First-principles data

formula & space group & case & functional & result & measured \\
\hline
Sc5Ag4Zn & P4/mmm & - & r2SCAN & lattice parameter along the a axis 3.380 angstrom; unit-cell parameter c 17.18 angstrom; volumetric mass density 6.105 g/cm³; average distance from each atom to its closest neighbor 2.934 angstrom; shortest center-to-vertex distance in the Zn coordination polyhedron 2.889 angstrom; first-shell Zn bond distance (max.) 2.889 angstrom & - \\
Be1 Cd3 S4 & I-42m & - & HSE06 & lattice parameter along the a axis 5.635 angstrom; unit-cell parameter c 11.14 angstrom; volumetric mass density 4.456 g/cm³; average distance from each atom to its closest neighbor 2.287 angstrom & - \\
Co5 Ta1 & Cmmm & spins ferromagnetic & PBEsol & lattice parameter along the a axis 3.551 angstrom; b 10.71 angstrom; unit-cell parameter c 3.545 angstrom; volumetric mass density 11.72 g/cm³; average distance from each atom to its closest neighbor 2.433 angstrom & - \\
VCo3 & P63/mmc & - & r2SCAN & lattice parameter along the a axis 4.924 angstrom; unit-cell parameter c 12.00 angstrom; volumetric mass density 9.006 g/cm³; average distance from each atom to its closest neighbor 2.425 angstrom; shortest center-to-vertex distance in the V coordination polyhedron 2.424 angstrom; first-shell V bond distance (max.) 2.503 angstrom & a = 5.032, c = 12.27 Å (diffraction) \\
LaMn2GeSi & I4mm & no spin & PBEsol & lattice parameter along the a axis 4.019 angstrom; unit-cell parameter c 10.29 angstrom; volumetric mass density 6.984 g/cm³; average distance from each atom to its closest neighbor 2.483 angstrom & - \\
Hf1 Ni3 Pd1 Sb4 Zr2 & Pm & -0.8% biaxial strain in the (001) plane & r2SCAN & lattice parameter along the a axis 6.744 angstrom; b 4.161 angstrom; unit-cell parameter c 7.521 angstrom; volumetric mass density 8.904 g/cm³; average distance from each atom to its closest neighbor 2.591 angstrom; shortest center-to-vertex distance in the Hf coordination polyhedron 2.733 angstrom & - \\
ordered GaSe0.25S0.75 & Cm & - & rev-vdW-DF2 & lattice parameter along the a axis 15.79 angstrom; b 3.660 angstrom; unit-cell parameter c 6.334 angstrom; volumetric mass density 4.158 g/cm³; average distance from each atom to its closest neighbor 2.371 angstrom; angle β between the conventional lattice vectors a and c 97.63 deg & - \\
Ag2 Cd1 Ge1 S2 Se2 & Fmm2 & - & HSE06 & lattice parameter along the a axis 8.041 angstrom; b 8.254 angstrom; unit-cell parameter c 12.00 angstrom; volumetric mass density 5.195 g/cm³; average distance from each atom to its closest neighbor 2.393 angstrom & - \\